First-principles data

| Formula | Space group | Theory | Remark | Result | measured |
|---|---|---|---|---|---|
| orthorhombic Sc3Fe2Ge3 | Cmcm | r²SCAN | With all its spins parallel, the crystal lies 26 meV per spin above this order in r2SCAN, which is far less than in the model. So its spins don't follow the model, and none of these values can be relied on | Néel temperature TN 288 K; molecular-field ordering temperature 428 K; spin-wave bandwidth 169 meV; speed of the fastest magnons 52 km s⁻¹; minimum magnon velocity v_min 36 km s⁻¹ | - |
| tetragonal RbMnBi | P4/nmm | r²SCAN | - | Néel temperature TN 227 K; speed of the fastest magnons 23 km s⁻¹ | - |
| Ca2CoCuN | P4/mmm | r²SCAN | - | Néel temperature TN 308 K; molecular-field ordering temperature 688 K; Weiss temperature θW -612 K; spin-wave bandwidth 317 meV | - |
| monoclinic ZnVMoO4 | C2/c | r²SCAN | - | Néel temperature TN 329 K; minimum magnon velocity v_min 18 km s⁻¹ | - |
| orthorhombic Y2MgRu2 | Immm | r²SCAN | - | Néel temperature TN 86 K | - |
| monoclinic K3FeSe3 | P2_1/c | r²SCAN | - | Néel temperature TN 29 K | - |
| orthorhombic VPd4Cu | Pmmm | r²SCAN | - | Néel temperature TN 312 K; speed of the fastest magnons 110 km s⁻¹ | - |
| hexagonal Sc3FeGa3Ge2 | P-62m | r²SCAN | The state that began with all its spins parallel has lost its moments, and lies 54 meV per spin above this order in r2SCAN, which is far less than parallel spins do in the model. So its spins don't follow the model, and none of these values can be relied on | Néel temperature TN 89 K; molecular-field ordering temperature 575 K | - |
| NaVTcS3 | P-1 | r²SCAN | - | Néel temperature TN 155 K; molecular-field ordering temperature 663 K | - |
| orthorhombic TaVPd4 | Pmmm | r²SCAN | - | Néel temperature TN 445 K; speed of the fastest magnons 100 km s⁻¹; minimum magnon velocity v_min 58 km s⁻¹ | - |
| cubic MgHfCo2 | Fm-3m | r²SCAN | - | Néel temperature TN 503 K; molecular-field ordering temperature 608 K; spin-wave bandwidth 784 meV; speed of the fastest magnons 260 km s⁻¹; minimum magnon velocity v_min 200 km s⁻¹ | - |
| Ag2NiMn2S6 | C2/m | r²SCAN | - | Néel temperature TN 147 K; molecular-field ordering temperature 267 K; Weiss temperature θW -29 K; speed of the fastest magnons 13 km s⁻¹; minimum magnon velocity v_min 3.2 km s⁻¹ | - |
| Cr2O5 | Pmmn | r²SCAN | - | Néel temperature TN 78 K; minimum magnon velocity v_min 2.7 km s⁻¹ | Cr2O5 (phase not stated): Néel temperature 100 K |
| LiMnSb | P4/nmm | r²SCAN | - | Néel temperature TN 206 K; molecular-field ordering temperature 721 K; spin-wave bandwidth 79 meV; speed of the fastest magnons 24 km s⁻¹; minimum magnon velocity v_min 3.4 km s⁻¹ | - |
| triclinic Ca2CuIrO6 | P-1 | r²SCAN | - | Néel temperature TN 88 K; molecular-field ordering temperature 136 K; spin-wave bandwidth 96 meV; minimum magnon velocity v_min 7.8 km s⁻¹ | - |
| tetragonal V3PdAu | I4mm | r²SCAN | The state that began with all its spins parallel has lost its moments, and lies 35 meV per spin above this order in r2SCAN, which is far less than parallel spins do in the model. So its spins don't follow the model, and none of these values can be relied on | Néel temperature TN 522 K; molecular-field ordering temperature 848 K; Weiss temperature θW -147 K; spin-wave bandwidth 489 meV; speed of the fastest magnons 92 km s⁻¹ | - |
| monoclinic LuRu3O9 | P2_1/m | r²SCAN | - | Néel temperature TN 240 K | - |
| trigonal Mn2Ga2S5 | P-3m1 | r²SCAN | - | Néel temperature TN 51 K; molecular-field ordering temperature 138 K; Weiss temperature θW -291 K; spin-wave bandwidth 17 meV; speed of the fastest magnons 7.5 km s⁻¹; minimum magnon velocity v_min 0.17 km s⁻¹ | - |
| BaMnSbF | P4/nmm | r²SCAN | - | Néel temperature TN 173 K; molecular-field ordering temperature 745 K; spin-wave bandwidth 84 meV; speed of the fastest magnons 23 km s⁻¹ | Néel temperature 272 K (by neutron diffraction, on a powder) |
| tetragonal RaMn2Sb2 | I4/mmm | r²SCAN | - | Néel temperature TN 329 K; molecular-field ordering temperature 747 K; spin-wave bandwidth 84 meV; minimum magnon velocity v_min 23 km s⁻¹ | - |
| FeCrO4F | C2/c | r²SCAN | - | Néel temperature TN 109 K; minimum magnon velocity v_min 3.0 km s⁻¹ | - |
| TiCoIn5 | P4/mmm | r²SCAN | The state that began with all its spins parallel has lost its moments, and lies 43 meV per spin above this order in r2SCAN, which is far less than parallel spins do in the model. So its spins don't follow the model, and none of these values can be relied on | Néel temperature TN 456 K; molecular-field ordering temperature 553 K; spin-wave bandwidth 445 meV; speed of the fastest magnons 260 km s⁻¹ | - |
| FeOF | Pmn21 | r²SCAN | - | Néel temperature TN 404 K; molecular-field ordering temperature 889 K | FeOF (P42/mnm): Néel temperature 315 K |
| monoclinic Fe2C2N3H3F5 | C2/c | r²SCAN | - | Néel temperature TN 82 K; molecular-field ordering temperature 189 K; Weiss temperature θW -229 K; spin-wave bandwidth 27 meV; speed of the fastest magnons 6.0 km s⁻¹; minimum magnon velocity v_min 2.4 km s⁻¹ | - |
| ludwigite-type Ni2GaO2(BO3) | - | r2SCAN+U | - | Néel temperature TN 27 K; molecular-field ordering temperature 45 K; Weiss temperature θW 0.022 K | - |
| orthorhombic Ti2IrAu2 | Cmmm | r²SCAN | - | Néel temperature TN 182 K; speed of the fastest magnons 26 km s⁻¹ | - |
| orthorhombic NbFeSi | Pnma | r²SCAN | - | Néel temperature TN 549 K; molecular-field ordering temperature 974 K; Weiss temperature θW 554 K; spin-wave bandwidth 407 meV; speed of the fastest magnons 35 km s⁻¹; minimum magnon velocity v_min 18 km s⁻¹ | - |
| CrIr2 | Pnma | r²SCAN | The state that began with all its spins parallel has moments of quite other sizes, and lies 108 meV per spin above this order in r2SCAN, which is far less than in the model. So its spins don't follow the model, and none of these values can be relied on | Néel temperature TN 413 K; speed of the fastest magnons 150 km s⁻¹ | - |
| trigonal V4Ge2CN | P-3m1 | r²SCAN | The state that began with all its spins parallel has lost its moments, and lies 13 meV per spin above this order in r2SCAN, which is far less than parallel spins do in the model. So its spins don't follow the model, and none of these values can be relied on | Néel temperature TN 238 K; Weiss temperature θW -585 K; spin-wave bandwidth 186 meV; speed of the fastest magnons 68 km s⁻¹ | - |
| orthorhombic TiNbZn | Fmm2 | r²SCAN | - | Néel temperature TN 131 K; speed of the fastest magnons 13 km s⁻¹ | - |
| orthorhombic Ti6Pd5Sn | Cmmm | r²SCAN | - | Néel temperature TN 104 K; molecular-field ordering temperature 296 K; Weiss temperature θW 272 K | - |
| monoclinic Li4MnFeO6 | C2 | r²SCAN | - | Néel temperature TN 121 K; molecular-field ordering temperature 240 K; Weiss temperature θW -78 K; spin-wave bandwidth 50 meV; speed of the fastest magnons 9.4 km s⁻¹ | - |